Simulation summary

LaTaO4 [Cmc21, orthorhombic] by r2SCAN -> cell volume per atom 14 Å³/atom; vs lab value: volume = 13.61 Å³/atom (diffraction)